First-principles data

compound; space group; system; theory; remark; result; experiment
CdZn3S2Se2 (11-20) surface; P3m1; thickness t = 10.0 Å; revPBE; -; conduction band minimum below the vacuum level 3.9 eV; -
Ga2AlAsSb2 (100) surface; Imm2; thickness t = 8.6 Å; PBE; -; γ_surf 0.5 J m⁻²; -
HfPt2S6; C2/m; free-standing 2D crystal, 1 ML; r2SCAN+rVV10; -; conduction band minimum below the vacuum level 4.9 eV; -
NaInSe2; R-3m; S substitutional on Se, substitution level 1/14; PBEsol; -; "cell length a 3.955 Å; cell length c 20.81 Å; ⟨dNN⟩ (dopant site, 6-fold coordination) 2.810 Å; relative variation of the volume per atom -0.917 %"; -
orthorhombic germanium selenide; -; free-standing 2D crystal, 4-layer; HSE06; -; E_vac − E_VBM 4.9 eV; GeSe (orthorhombic (GeS-type, Pnma)): ionisation energy = 5.47 eV (photoemission)
LaB3C3; R3m; -; LDA; -; DOS near EF (about ±0.4 eV) 0.204 states/eV per atom; -
Ca3PCl3 perovskite; -; neutral Cl vacancy, 28 atoms/cell; PBE0@PBE; doubtful; "computed largest spacing between adjacent energy levels near the Fermi level 1.863 eV; net spin magnetic moment per cell 1 Bohr magnetons"; -
Mo2Se3Te; P3m1; Bi substitutional on Se (site 2 of 3), substitution level 1/12; r2SCAN; doubtful: the moment doesn't fit the electron count, so bands are partly filled on this k-mesh; "net spin magnetic moment per cell 0.541 Bohr magnetons; largest local magnetic moment (spin contribution) 0.089 Bohr magnetons"; -